DFT results

compound & symmetry & system & expt. & theory & result \\
\hline
β-cristobalite silicon dioxide & I-42d & +0.75% (001) biaxial strain & unstrained SiO2 (P3221): volume 12.56 Å³/atom (298 K, diffraction) & r²SCAN & volume 15.2 Å³/atom \\
antifluorite lithia & - & -1% (001) biaxial strain & - & LDA & energy relative to the unstrained cell 1.325 meV/atom; mean in-plane stress, positive in tension -2.508 GPa \\